DFT results

At the r²SCAN level, hexagonal LuYF$_{6}$ in P-6, hexagonal shows a V/N of 13 Å3/atom.
At the vdW-DF3-opt2 level, trigonal CdAl$_{2}$Te$_{4}$ in P3m1, trigonal shows a V/N of 32 Å3/atom.
According to r²SCAN, BaNbF6 in R-3m has a V/N of 15 Å3/atom.
According to r2SCAN+rVV10, tetragonal BiCuOSe in P4/nmm, tetragonal has a V/N of 17 Å3/atom.
According to r²SCAN, rhombohedral SrCaO$_{2}$ in R-3m, rhombohedral has a V/N of 15 Å3/atom.
At the r²SCAN level, tetragonal Sr$_{2}$Cu$_{2}$O$_{5}$ in P4/mmm, tetragonal shows a V/N of 12 Å3/atom.
According to r²SCAN, Ca3Si4 in Imma has a V/N of 22 Å3/atom.
At the r²SCAN level, polar Dion–Jacobson phase CsNdNb$_{2}$O$_{7}$ shows a V/N of 15 Å3/atom. Experiment gives it a volume of 15.13 Å³/atom (diffraction).
At the r²SCAN level, Hf2NbN3 in P-3m1 shows a V/N of 11 Å3/atom.
According to r²SCAN, B2 TiZn in Pm-3m, cubic has a V/N of 15 Å3/atom.
At the r²SCAN level, tetragonal ZrSn$_{2}$O$_{6}$ in P4$_{2}$/mnm, tetragonal shows a V/N of 12 Å3/atom.
At the r²SCAN level, Sr2Mo2Ni12Ga3 in R3m shows a V/N of 14 Å3/atom.
At the r²SCAN level, tetragonal Ti$_{4}$VTe$_{4}$ in I4/m, tetragonal shows a V/N of 22 Å3/atom.
At the r²SCAN level, tetragonal Ca$_{4}$OF$_{6}$ in P4$_{2}$/nmc, tetragonal shows a V/N of 14 Å3/atom.
At the r²SCAN level, KVO3 in Pbcm shows a V/N of 16 Å3/atom. When it is measured, the volume is 15.87 Å³/atom (diffraction).
At the r²SCAN level, orthorhombic LaRhSb in Pnma, orthorhombic shows a V/N of 24 Å3/atom.
At the HSE06+D3 level, Sc16Sn4O19F18 in P1 shows a V/N of 12 Å3/atom.
According to r²SCAN, orthorhombic Rb$_{2}$Li$_{3}$InS$_{4}$ in Pmc2$_{1}$, orthorhombic has a V/N of 23 Å3/atom.
According to r²SCAN, delafossite CuAlO2 in R-3m has a V/N of 10 Å3/atom. When it is measured, the volume is 10.04 Å³/atom (diffraction).
At the r2SCAN+rVV10 level, Na3TaI2F6 in P-1 shows a V/N of 21 Å3/atom.
At the r²SCAN level, tetragonal YIn(PO$_{4}$)$_{2}$ in I-4m2, tetragonal shows a V/N of 12 Å3/atom.
According to r²SCAN, NiIr2Zn in P4/mmm has a V/N of 13 Å3/atom.
According to r²SCAN, rhombohedral Sr$_{2}$AuO$_{2}$I in R-3m, rhombohedral has a V/N of 25 Å3/atom.
According to PBE, cubic Be$_{2}$Zn in Fd-3m, cubic has a V/N of 10 Å3/atom.